Computed values

| Crystal | Symmetry | System | expt. | Theory | Remark | Result |
|---|---|---|---|---|---|---|
| Cs3TaO4 | I-42m | - | - | DFT-PBEsol | - | CBM effective mass 0.47 mₑ |
| V2Mn3Al | P4/mmm | - | - | PBEsol+DMFT | - | largest paramagnetic-state d-shell local moment at long times 1.170 Bohr magnetons; largest unscreened (instantaneous) d-shell local moment 2.325 Bohr magnetons; quasiparticle mass renormalization 2.166 |
| BiSb3S2Se2Te2 | Pm | -1.2% uniaxial strain along [100] | - | Hartree-Fock | - | calculated minimum direct energy gap 4.860 eV |
| sulphur dioxide (SO2) | P21 | P = 1.5 GPa | SO2 (phase not stated) at ambient pressure: density 1.928 g/cm³ (82 K) | HSE06+D3 | - | a-axis lattice constant 3.880 Å; length of lattice vector b 4.261 Å; c 6.205 Å; mass density 2.123 g/cm3; nearest-neighbor distance averaged over all atoms 1.423 Å; shortest O–neighbor distance in the first coordination shell 1.423 Å |
| Pb7Se3Te4 | R-3m | +0.8% uniaxial strain along [0001] | - | DFT (r2SCAN) | - | cell volume per atom 32.6 A^3/atom |
| Ca2Rh3Pt | R-3m | - | - | DFT-PBEsol | without LO-TO splitting | highest Γ-point phonon frequency 263 cm^-1 |
| YCuAl4Ge2 | R-3m | - | - | DFT (r2SCAN) | - | calculated energy gap 0.00 eV |
| Ni2B3 | P63/mmc | - | - | hybrid DFT (HSE06) | without LO-TO splitting | highest Γ-point phonon frequency 651 cm^-1 |
| ZrCo6Ge4Si2 | P-6m2 | +3% biaxial strain parallel to (0001), zero out-of-plane strain | - | DFT (r2SCAN) | - | calculated energy gap 0.00 eV |
| Co3CuAl4 | P2/m | - | - | DFT (r2SCAN) | - | cell volume per atom 11.8 A^3/atom |
| Hf4N | Cmce | at 5 GPa | - | DFT (r2SCAN) | - | longest center-to-vertex distance in the N coordination polyhedron 2.212 Å; volume strain ε_V -3.234 % |
| ZrCo2As2 | P-3m1 | - | - | MGGAC | doubtful: the average over energy may be far from the value at the Fermi level itself, and can even change the other way | N(E) within ~0.2 eV of E_F 0.858 states/eV per atom |
| ordered WS1.5Se0.5 | Cm | - | - | SevenNet-0+D3(BJ) (machine-learned potential) | - | cell volume per atom 17.9 A^3/atom |
| LiHfPd2 | Fm-3m | - | - | RPA@r2SCAN | - | ΔE_f -0.60 eV atom⁻¹ |
| Fe5Sn7 | I4mm | - | - | PBEsol+DMFT | - | largest paramagnetic-state d-shell local moment at long times 1.677 Bohr magnetons; largest unscreened (instantaneous) d-shell local moment 2.252 Bohr magnetons; quasiparticle mass renormalization 3.578 |
| Co2Pd3Fe | Pmm2 | uniaxial strain ε = -0.5% along [001] | - | EAM (force field) | - | cell volume per atom 13.2 A^3/atom |
| Ba2MnP2O8 | C2/m | (001) plane strained biaxially by +1.6% | - | PBEsol+SOC | - | magnetization M 0.38 μB/atom |
| LuAu2 | P6/mmm | uniaxial strain ε = +3.6% along [0001] | - | PET-OMat-S (machine-learned potential) | - | cell volume per atom 21.6 A^3/atom |
| CrPt3 | I4/mmm | spiral magnetic structure, 90° turn angle | - | AM05 | - | calculated energy gap 0.00 eV |
| C2HCl5 | Pnma | at 2 GPa | - | HSE06+D3 | - | calculated energy gap 6.18 eV |
| cinnabar-type mercury telluride | - | uniaxial strain ε = -2.4% along [0001] | unstrained HgTe (F-43m): volume 33.85 Å³/atom (diffraction) | DFT (r2SCAN) | - | cell volume per atom 32.5 A^3/atom |
| CeRu2As2 | I4/mmm | - | - | DFT (r2SCAN) | - | N(E) within ~0.2 eV of E_F 1.461 states/eV per atom; DOS spin polarization near E_F 61.63 %; maximum spin magnetic moment on a single atom 0.555 Bohr magnetons |
| vanadium aluminum carbide MAX phase | P63/mmc | - | - | vdW-DF2 | - | cell volume per atom 12.5 A^3/atom |
| PtAu2Cu4 | Cmmm | - | - | EAM (force field) | doubtful: it relaxed to a cell whose proportions differ from the given one's by over 8% | lowest Γ-point phonon frequency excluding acoustic modes (imaginary reported as negative) -33.95 cm^-1 |